First-principles data

RaAuSeF (space group P4/nmm) (-1.5% biaxial strain in the (110) plane) was studied in r²SCAN, where its lowest zone-centre optic mode frequency (negative when imaginary) equals -68.05 cm-1.
TaNi6Si4 (space group P-6m2, no. 187) was studied in PET-OMat-S (machine-learned potential), where its lowest zone-centre optic mode frequency (negative when imaginary) equals 105.2 cm-1.
Zr2SSe2Te (space group Cm, no. 8) (-1.5% uniaxial strain along [010]) was studied in r²SCAN+D3(BJ), where its lowest zone-centre optic mode frequency (negative when imaginary) equals 65.03 cm-1.
Within PET-OMat-S (machine-learned potential), Cs5AuBr4 (space group I4/mmm, no. 139) is found to have a lowest zone-centre optic mode frequency (negative when imaginary) of 13.85 cm-1.
TaW2Ti (space group C2/m, no. 12) was studied in PBEsol, where its lowest zone-centre optic mode frequency (negative when imaginary) equals 126.0 cm-1, its EPC constant λ equals 0.601 and its mean free path le of conduction electrons at 300 K equals 5.050 nm.
ordered Sn0.5Ge0.5Se2 (space group C2/m, no. 12) (+1.5% biaxial strain in the (100) plane) was studied in PET-OMAD-S+D3(BJ) (machine-learned potential) (remark: doubtful: it relaxed to a cell whose proportions differ from the given one's by over 8%), where its lowest zone-centre optic mode frequency (negative when imaginary) equals 64.38 cm-1.
Within PBEsol, chalcopyrite AgAlS2 (space group I-42d) is found to have a lowest zone-centre optic mode frequency (negative when imaginary) of 34.90 cm-1 and a c-axis κ_lat at 300 K of 1.185 W/(m·K).
Cd3Zn2SeTe4 (space group I-4m2) was studied in Stillinger-Weber (force field), where its lowest zone-centre optic mode frequency (negative when imaginary) equals 44.62 cm-1.
211 MAX phase V2AlC (+3% uniaxial strain along [1-100]) was studied in PBEsol, where its lowest zone-centre optic mode frequency (negative when imaginary) equals 109.7 cm-1.
LaLiSTe (space group R-3m, no. 166) was studied in PBEsol, where its lowest zone-centre optic mode frequency (negative when imaginary) equals 51.48 cm-1.
Within PBEsol, CsBC (space group P-6m2, no. 187) is found to have a lowest zone-centre optic mode frequency (negative when imaginary) of 122.8 cm-1.
Within r²SCAN, Mg2CdZnTe4 (space group Pmm2) (+1.12% shear strain between [010] and [100]) is found to have a lowest zone-centre optic mode frequency (negative when imaginary) of 36.74 cm-1, an average ε∞ of 6.175 and a n∞ (orientational average) of 2.485.
As measured, LaAlO3 (R-3c) has an electronic permittivity of 4.51 (perovskite, single crystal, FTIR reflectivity with factorized TO-LO fit) and a refractive index of 2 (at 1240 nm, spectroscopic ellipsometry). Within LDA, rhombohedral LaAlO3 is found to have a lowest zone-centre optic mode frequency (negative when imaginary) of 23.77 cm-1, an average ε∞ of 4.742, a n∞ (orientational average) of 2.178 and a birefringence (ne − no) of -0.015.
Within rVV10, ordered NbS1.25Se0.75 (space group P3m1, no. 156) is found to have a lowest zone-centre optic mode frequency (negative when imaginary) of 10.45 cm-1.
Within r²SCAN, hexagonal WSi2 (space group P6_222, no. 180) (+1.6% uniaxial strain along [11-20], other dimensions held) is found to have a lowest zone-centre optic mode frequency (negative when imaginary) of 155.1 cm-1.
Within PBEsol, LiBiOSe (space group P4/nmm, no. 129) (-2.25% biaxial strain in the (001) plane, other dimensions held) is found to have a lowest zone-centre optic mode frequency (negative when imaginary) of 69.99 cm-1, an average ε∞ of 8.764, a n∞ (orientational average) of 2.960 and a birefringence (ne − no) of -0.322.
ordered ScZn0.75Mg0.25 (space group R-3m, no. 166) was studied in PET-MAD-S 1.6 (machine-learned potential), where its lowest zone-centre optic mode frequency (negative when imaginary) equals 87.42 cm-1.
Bi2Sb2S3Te3 (space group R-3m, no. 166) (+4.5% shear strain between [1-100] and [0001]) was studied in rVV10, where its lowest zone-centre optic mode frequency (negative when imaginary) equals 12.58 cm-1.
Ga4BAs5 (space group I-4m2, no. 119) was studied in GFN1-xTB (tight binding), where its lowest zone-centre optic mode frequency (negative when imaginary) equals 43.64 cm-1.
Within PBEsol, Ru2Mo3N5 (space group P-6m2) is found to have a lowest zone-centre optic mode frequency (negative when imaginary) of -129.2 cm-1.
SrN6 (space group Fddd, no. 70) (at 5 GPa) was studied in r²SCAN, where its lowest zone-centre optic mode frequency (negative when imaginary) equals -51.14 cm-1.
V2Se5 (space group P2_1/m, no. 11) was studied in rVV10, where its lowest zone-centre optic mode frequency (negative when imaginary) equals -68.58 cm-1.
Within PBEsol, ScAl5N6 (space group P3m1, no. 156) (+3% biaxial strain in the (0001) plane) is found to have a lowest zone-centre optic mode frequency (negative when imaginary) of 102.6 cm-1, a mean κ_lat (T = 300 K) of 77.34 W/(m·K), a lattice thermal conductivity perpendicular to the c axis at 300 K of 96.42 W/(m·K) and a directionally averaged lattice thermal conductivity at 300 K without isotope scattering of 77.39 W/(m·K).
Within PBEsol, Y2IrSi (space group Amm2, no. 38) (-1% uniaxial strain along [001]) is found to have a lowest zone-centre optic mode frequency (negative when imaginary) of 91.29 cm-1.